Simulation summary

trigonal Ti₄Sn₂CO (P-3m1, trigonal) / r²SCAN / average volume per atom: 14.8 Å³ per atom
ScZrRuAg (P4mm) / r²SCAN / average volume per atom: 18.5 Å³ per atom
hexagonal AuNbS₂ (P-6m2, hexagonal) / r²SCAN / average volume per atom: 18.8 Å³ per atom
monoclinic PdPtBi (C2/m, monoclinic) / r²SCAN / average volume per atom: 20.1 Å³ per atom
monoclinic Ca₆As₂PCl₃ (C2/m, monoclinic) / r2SCAN+rVV10 / average volume per atom: 25.8 Å³ per atom
monoclinic C₁₃H₁₄BrNO (P2₁, monoclinic) / r2SCAN+rVV10 / average volume per atom: 9.7 Å³ per atom
Nb2MoRu (Fm-3m) / r²SCAN / average volume per atom: 16.2 Å³ per atom
triclinic C₃₆H₃₀O₆ (P-1, triclinic) / r2SCAN+rVV10 / average volume per atom: 9.7 Å³ per atom
trigonal Zr₃AlCN (P-3m1, trigonal) / r²SCAN / average volume per atom: 15.5 Å³ per atom
monoclinic K₃SbI₆ (P2₁/c, monoclinic) / r2SCAN+rVV10 / average volume per atom: 42.3 Å³ per atom
cubic Mo₃FeNiN (P2₁3, cubic) / r²SCAN / average volume per atom: 12.3 Å³ per atom
cubic LaIr₄In (F-43m, cubic) / r²SCAN / average volume per atom: 18.2 Å³ per atom
orthorhombic Y₅Mg₁₃Zn₅ (Cmcm, orthorhombic) / r²SCAN / average volume per atom: 22.5 Å³ per atom
Na3CuBr4 (I-42m) / r2SCAN+rVV10 / average volume per atom: 30.6 Å³ per atom
monoclinic YInGeS₄ (P2₁, monoclinic) / r2SCAN+rVV10 / average volume per atom: 24.4 Å³ per atom
monoclinic Sc₃Ni₂Si₄ (C2/m, monoclinic) / r²SCAN / average volume per atom: 15.4 Å³ per atom
C6H18O6P3RuS6 (C2/c) / r2SCAN+rVV10 / average volume per atom: 11.9 Å³ per atom [observed: volume 12.72 Å³/atom (298 K, diffraction)]
orthorhombic WNi₆Sb (Pmm2, orthorhombic) / r²SCAN / average volume per atom: 12.0 Å³ per atom
tetragonal HfPd₅In₄ (P4/mmm, tetragonal) / r²SCAN / average volume per atom: 17.7 Å³ per atom
monoclinic CuZn₂IrO₆ (P2₁/c, monoclinic) / r²SCAN / average volume per atom: 10.5 Å³ per atom
rhombohedral Ag₃AmS₃ (R-3, rhombohedral) / r²SCAN / average volume per atom: 22.0 Å³ per atom
tetragonal SrPt₂Zn₉ (I4₁/amd, tetragonal) / r²SCAN / average volume per atom: 16.2 Å³ per atom
orthorhombic PbGa₂Se₂S₂ (Cccm, orthorhombic) / r2SCAN+rVV10 / average volume per atom: 24.6 Å³ per atom
monoclinic Ba₂GdAg₅Se₆ (C2/m, monoclinic) / r2SCAN+rVV10 / average volume per atom: 25.4 Å³ per atom